formula & space group & system & theory & remark & result & measured \\
\hline
TiPt$_5$P & P4/mmm & under +0.75% shear between [110] and [001] & r2SCAN meta-GGA & - & density of states within about 0.2 eV of the Fermi level 0.574 states/eV per atom; energy relative to the unstrained cell 0.154 meV/atom; shear stress 0.428 GPa & - \\
SrAgZn2Si2 & P-3m1 & - & optB86b-vdW & - & density of states within about 0.2 eV of the Fermi level 0.452 states/eV per atom & - \\
CsLiNiF$_6$ & P312 & - & DD-RSH-CAM & - & theoretical smallest direct gap 8.531 eV & - \\
La4O4TeS & Cmmm & - & DFT-LDA & - & hole mass (harmonic mean over directions) 0.597 m_e & - \\
C40 chromium disilicide & - & uniaxial strain ε = -3.6% along [0001] & r2SCAN meta-GGA & without LO-TO splitting & highest zone-center phonon frequency 525 cm⁻¹ & unstrained CrSi2 (P6422): highest zone-centre phonon = 456 cm⁻¹ (single crystal, 295 K, circularly polarised Raman) \\
ScCdGaAl & Pmmm & - & SevenNet-l3i5 (machine-learned potential) & - & bulk modulus 73 GPa & - \\
PtCoNi$_2$Si$_2$ & P4mm & constrained to the PtPdNi$_2$Si$_2$ lattice & DFT (PBEsol) & - & lowest optical phonon at the zone centre (negative if imaginary) 92.30 cm⁻¹ & - \\
Sr$_2$CN$_2$F$_2$ & P-3m1 & uniaxial strain ε = +1% along [1-100] & HSE06 hybrid DFT & - & lattice constant a 4.071 Å; lattice constant c 8.337 Å; density 3.537 g/cm³; mean distance to the nearest neighbour 1.956 Å; shortest distance from Sr to its first shell of neighbours 2.504 Å; longest distance from Sr to its first shell of neighbours 2.661 Å & - \\
c-boron nitride & - & uniaxial strain ε = -1% along [001] & non-SCC DFTB (tight binding) & - & theoretical smallest direct gap 8.820 eV & BN (hexagonal (h-BN), P63/mmc): smallest direct gap = 6.45 eV (film, doped, 300 K, photocurrent excitation spectroscopy) \\
BaRh2Ga & R-3m & - & PET-OMAD-S (machine-learned potential) & - & formation energy -0.40 eV per atom & - \\
GaIn3N3As & P3m1 & - & HSE12s & without LO-TO splitting & highest zone-center phonon frequency 634 cm⁻¹ & - \\
V$_2$Au & C2/m & uniaxial strain ε = -0.8% along [001] & PET-OMat-S (machine-learned potential) & - & energy relative to the unstrained cell 0.228 meV/atom; uniaxial stress, positive in tension -0.683 GPa & - \\